Simulation summary

formula & space group & case & theory & remark & result & expt. \\
\hline
Fe₂Pt₃Ni₇ & C2/m, no. 12 & - & HSE06 & - & magnetic moment per atom 1.22 μ_B/atom & - \\
Pt₇Pd₂ & P3̄1m, no. 162 & - & r2SCAN & - & density 19.13 g/cm^3; nearest-neighbor distance averaged over all atoms 2.773 Å; cell parameter a 4.815 Å; lattice parameter c 6.824 Å; average Pt-site bond length (12 nearest neighbors) 2.783 Å & - \\
MgTiO₃ perovskite & Pnma, no. 62 & - & r2SCAN & - & density 4.057 g/cm^3; nearest-neighbor distance averaged over all atoms 1.971 Å; cell parameter a 5.271 Å; b lattice parameter 7.407 Å; lattice parameter c 5.040 Å; average Mg-site bond length (8 nearest neighbors) 2.309 Å & MgTiO3 (hexagonal, R-3): density = 3.85 g/cm³ (298 K) \\
La₄Pd₃Li & Pmm2, no. 25 & constrained to the La₄Au₃Li lattice & vdW-DF-cx & - & near-Fermi-level density of states (DOS, window half-width ≈ 0.2 eV) 0.966 states/eV per atom & - \\
BaPbAs & P21/m & - & r2SCAN & - & formation energy per atom -0.76 eV atom⁻¹ & - \\
rock-salt SnTe & Fm-3m & +1.5% uniaxial strain along [111], other dimensions held & M06-2X & - & calculated energy gap 2.17 eV & unstrained SnTe (Fm-3m): band gap = 0.18 eV \\
Ag₂C₃S₃ & P1̄, no. 2 & - & r2SCAN & - & mean atomic volume 17.4 A^3/atom & - \\
ordered Sn₀.₂Ge₀.₂Si₀.₆ & Imm2, no. 44 & - & PET-OMat-S (machine-learned potential) & without LO-TO splitting & highest-frequency Γ mode without LO–TO splitting 451 cm-1 & - \\
C₃H₅N₃O₈ & Cmc2₁, no. 36 & pressure: 8 GPa & vdW-DF3-opt2 & - & harmonic mean of the directional hole effective masses 4.076 m_0 & - \\
Sr₂LaFe₃O₉ & P3̄m1, no. 164 & - & vdW-DF-cx & - & near-Fermi-level density of states (DOS, window half-width ≈ 0.4 eV) 0.329 states/eV per atom; spin polarisation in the vicinity of the Fermi level -46.78 %; maximum atom-resolved spin moment 2.823 Bohr magnetons & Sr2LaFe3O9 (P-3c1): ordered moment = 3.28 μB (for Fe, 5 K, neutron powder diffraction) \\
ordered YGa₀.₅Al₀.₅N₂ & C2/m, no. 12 & +1% strain along the [010] axis, no transverse cell relaxation & HSE06 & - & calculated minimum vertical band gap 2.800 eV; strain energy Es 1.174 meV atom⁻¹; axial stress under uniaxial loading (tensile positive) 3.368 GPa & - \\
CsHTe & P21/m & - & HISS & - & calculated minimum vertical band gap 3.689 eV; harmonic mean of the directional hole effective masses 0.870 m_0 & - \\
beta-TeO₂ & - & pressure: 6 GPa & PET-OMat-S+D3(BJ) (machine-learned potential) & - & mean atomic volume 13.7 A^3/atom & TeO2 (Pbca) at ambient pressure: volume = 15.36 Å³/atom (diffraction) \\
CH₈N₄O₄Te & P1̄, no. 2 & biaxially strained by +1% in the (100) plane & HSE06+D3(BJ) & - & conduction-band effective mass 0.96 m_0 & - \\
ordered CoPSe₀.₇₅S₀.₂₅ & R3, no. 146 & constrained to the Rh₄P₄Se₃S lattice & r2SCAN & doubtful & conduction-band effective mass 3.01 m_0 & - \\
LaInHgSe₃ & Cmcm, no. 63 & - & PET-OMat-S (machine-learned potential) & - & mean atomic volume 30.5 A^3/atom & - \\